MACE-MPA-0 (machine-learned potential) gives Pd₃NiS₄ [P4₂/m] a volume per atom of 17.4 Å³ per atom.

revTPSS predicts that Pd6Al [R-3] has a density of electronic states g(E) within roughly 0.4 eV on either side of the Fermi level of 1.048 states/eV per atom.

DFT-PBEsol gives MnV₄PtC₂ [Immm] a density of electronic states g(E) within roughly 0.4 eV on either side of the Fermi level of 0.636 states/eV per atom, a shear modulus (VRH average) of 136.7 GPa, a Young's modulus (Voigt–Reuss–Hill average) of 353.1 GPa, a Poisson's ratio (Voigt–Reuss–Hill average) of 0.292, an isotropic aggregate V_P of 7.137 km/s and a v_t (polycrystal) of 3.870 km/s.

DFT-PBEsol predicts that HfZr₂AuN [P4/mmm] has a volume per atom of 17.0 Å³ per atom.

DFT-PBEsol predicts that W substituting for V in CaV2O6 [C2/c] (1 in 8) has a total spin magnetic moment of the cell of 0.998 μB and a largest local magnetic moment (spin contribution) of 0.235 μB.

hybrid DFT (HSE06) predicts that the Y_{La} defect (next to 1 Bi, 3 Sb and 2 Te) in La₆BiSb₃Te₂ [P1̄] (1 in every 18 substituted) has an energy of substitution of 0.46 eV.

AM05 gives Mg₂Zn₂S₃Se [P4/mmm] a volume per atom of 17.8 Å³ per atom.

HSE12s gives TiHfCN [Pmm2] a density of electronic states g(E) within roughly 0.4 eV on either side of the Fermi level of 0.221 states/eV per atom.

DFT (LDA) gives a Pt₂Ag₅(100) slab [C2/m] (t_film = 8.9 Å) (remark: doubtful) a density of electronic states g(E) within roughly 0.2 eV on either side of the Fermi level of 0.315 states/eV per atom.

PET-OMat-S (machine-learned potential) predicts that PdCuZnAl [F4̄3m] (remark: without LO-TO splitting) has an ω_max(Γ) of 252 cm^-1.

N12 predicts that a Sr₂Ag₂PBi(112̄0) slab [P3m1] (t_film = 9.3 Å) (remark: doubtful: it includes the strain energy of another functional's geometry) has a surface energy of 0.43 J m⁻².

BEEF-vdW gives La₂Ni₂GeAs [Amm2] a density of electronic states g(E) within roughly 0.4 eV on either side of the Fermi level of 0.706 states/eV per atom.

DFT (r2SCAN) predicts that CsTiO₆I [C2] has an average electron effective mass of 0.87 m_e.

PBEsol+DMFT predicts that the Li_{Au} defect in CrPd₂Au [P4/mmm] (1 in every 8 substituted) has a maximum long-time d-shell magnetic moment in the paramagnetic phase of 4.325 μB and a max. d-shell μ_inst of 4.414 μB.

DFT-PBEsol gives the neutral Zrᵢ defect in ZrBi [P2₁3] (Zr-rich limit, 32-atom supercell) a formation energy of 4.29 eV.

hybrid DFT (HSE06) predicts that a CdCo₂F₆(101̄0) slab [P3̄1m] (t_film = 4.5 Å) has an EA of 3.09 eV.

r²SCAN+SOC gives a neutral Ge-on-Zn antisite (site 3 of 3) in Ir6Zn5Ge [Cmmm] (36-atom cell) a density of electronic states g(E) within roughly 0.4 eV on either side of the Fermi level of 0.344 states/eV per atom.

r²SCAN+rVV10 predicts that the neutral V_{Pt} defect (site 2 of 4) in Pt₄SSe₂Te₅ [P3m1] (36-atom host supercell, chemical potentials taken from the elemental phases) has a formation energy of 1.91 eV.

BEEF-vdW gives a RuCo₃Cu(112̄0) slab [R3m] (t_film = 7.6 Å) a vacuum work function of 4.61 eV.

SevenNet-0 (machine-learned potential) gives LuY₂FeCo₈ [R3m] a volume per atom of 14.4 Å³ per atom.

HISS gives Co₂Cu₅ [Immm] a magnetic moment of 0.55 μB/atom.

r²SCAN-L gives a SrNi₂In₂(001) slab [C2/m] (t_film = 9.6 Å) a vacuum work function of 3.98 eV.

HSEsol predicts that the neutral V_{O} defect in NaTlO₂ [P6₃/mmc] (32-atom supercell) has a calculated largest energy gap near the Fermi level of 1.052 eV and a calculated ε(lowest unoccupied) − ε(highest occupied) of 1.052 eV.

hybrid DFT (HSE06) predicts that Y₂TeSe₂ [C2/m] has a formation energy of -2.01 eV atom⁻¹.

PBEsol+DMFT gives V5S4 [I4/m] a maximum long-time d-shell magnetic moment in the paramagnetic phase of 0.237 μB and a max. d-shell μ_inst of 1.858 μB.

evGW0@PBEsol predicts that S substituting for O (next to 3 Ca and 3 Mg) in Ca2MgO3 [P-3m1] (1 in 12) has a calculated largest energy gap near the Fermi level of 5.836 eV and a calculated ε(lowest unoccupied) − ε(highest occupied) of 5.836 eV.

In the lab, MgTiO3 (R-3) shows a band gap of 3.7 eV (298 K). r²SCANh gives LiNbO3-type MgTiO3 [R3c] a calculated largest energy gap near the Fermi level of 4.803 eV and a calculated ε(lowest unoccupied) − ε(highest occupied) of 4.803 eV.

LDA+SOC predicts that the Ge_{Sb} defect (next to 6 Zr) in HfZrBiSb [P3̄m1] (1 in every 8 substituted) has a density of electronic states g(E) within roughly 0.4 eV on either side of the Fermi level of 0.388 states/eV per atom.

DFT (LDA) predicts that the Co_{Ti} defect in L12 titanium trialuminide (1 in every 8 substituted) has a density of electronic states g(E) within roughly 0.4 eV on either side of the Fermi level of 0.506 states/eV per atom.

hybrid DFT (HSE06) predicts that a CrSnO₄(100) slab [I4̄m2] (t_film = 3.8 Å) has a largest local magnetic moment (spin contribution) of 1.716 μB.

DFT (LDA) predicts that V₂WPd₁₂ [I4/m] has a calculated energy band gap of 0.00 eV.

When BiSeBr (Pnma) is measured, the smallest direct gap is 1.54 eV (film, room-temperature photoluminescence peak). MS2 predicts that an isolated sheet of bismuth selenobromide [P6₃mc] (thickness of 3 layers) has a calculated smallest direct gap of 1.299 eV.